rock salt NbC (001) surface (space group #225), t_film = 6.7 Å by LDA → work function 3.86 eV; vs expt.: NbC (Fm-3m): work function 4.1 eV
LiOsO3 (11-20) surface (space group #167), t_film = 7.6 Å by PBEsol → work function 5.24 eV
W2Mo (010) surface (space group #69), t_film = 4.5 Å by PBEsol → work function 4.59 eV
MnCoS2 (space group R-3m), (11-20) surface, 6.8 Å film by PBEsol (remark: doubtful) → work function 4.67 eV
TiMoN2 (space group P-3m1), (10-10) surface, 7.4 Å film by PBEsol → work function 4.32 eV
beta-brass (CuZn) (space group #221), (110) slab, t_film = 8.2 Å by PBE+D3(BJ) → work function 4.61 eV
Au3Ag2 (001) surface (space group #71), t_film = 7.2 Å by PBE → work function 4.10 eV
PtSn4 (space group Ccce), (001) surface, 12.8 Å film by r²SCAN → work function 4.38 eV; vs expt.: PtSn4 (orthorhombic PtSn4, Ccce): work function 4.7 eV (film, (010) face, photoemission secondary electron cut-off)
Ge3C (11-20) surface (space group #186), t_film = 5.5 Å by PBEsol → work function 4.60 eV
Ru2CoNi (110) surface (space group #47), t_film = 8.4 Å by PBEsol → work function 5.22 eV
Zr2Si (space group I4/mcm), (101) surface, 8.2 Å film by AM05 → work function 2.86 eV
α-MoSi2 (001) surface (space group #139), t_film = 15.7 Å by LDA → work function 4.63 eV; vs expt.: MoSi2 (I4/mmm): work function 4.73 eV
Ru2Rh (001) surface (space group #15), t_film = 4.2 Å by PBEsol → work function 5.20 eV
Hf3SSe2Te3 (space group #8), sheet, number of layers: 1 by vdW-DF-cx (remark: doubtful) → work function 4.81 eV
SnBi, (001) film, ~10 Å thick by PBEsol → work function 4.07 eV
TiCrC2 (11-20) surface (space group #166), t_film = 4.4 Å by r²SCAN → work function 4.32 eV
TaNbC2 (11-20) surface (space group #187), t_film = 3.7 Å by PBE+SOC (remark: doubtful: the k-mesh, or the interpolation on it, may be too coarse) → work function 3.90 eV
LiMg2Ag (space group Fm-3m), (110) surface, 7.1 Å film by WC → work function 3.79 eV
Ni3Al4 (001) surface (space group #12), t_film = 4.6 Å by LDA → work function 4.52 eV
orthorhombic PtSi (space group Pnma), (010) surface, 3.6 Å film by LDA → work function 5.18 eV; vs expt.: PtSi (Pnma): work function 5.4 eV (300 K)
CaHfSi2 (010) surface (space group #38), t_film = 6.0 Å by LDA → work function 3.89 eV
CuSn4 (110) surface (space group #68), t_film = 8.3 Å by LDA → work function 4.30 eV
YTiSi (100) surface (space group #129), t_film = 10.1 Å by PBE → work function 3.52 eV
HfZrNbN3 (010) surface (space group #44), t_film = 6.7 Å by LDA → work function 2.58 eV
ThCr2Si2-type BaPd2As2 (100) surface (space group #139), t_film = 6.7 Å by LDA → work function 3.68 eV
MgZr3, (111) film, around 10 angstroms thick, outermost magnesium swapped out for scandium by PBEsol → work function 4.13 eV
Nb2N3 (space group P-3m1), (10-10) surface, 10.4 Å film by PBEsol → work function 3.51 eV
InCu3O2 (0001) surface (space group #166), t_film = 9.8 Å by PBEsol → work function 4.62 eV
Sb, (0001) film, around 11 angstroms thick, outermost antimony swapped out for tin by HSE06 (remark: doubtful: this k-mesh is coarse for a metal) → work function 4.69 eV
TaNb3C4 (11-20) surface (space group #166), t_film = 4.7 Å by r²SCAN → work function 3.96 eV
PbSn4 (100) surface (space group #119), t_film = 7.0 Å by PBE → work function 4.03 eV
MgCu3 (space group R-3m), (11-20) surface, 4.1 Å film by revPBE → work function 3.17 eV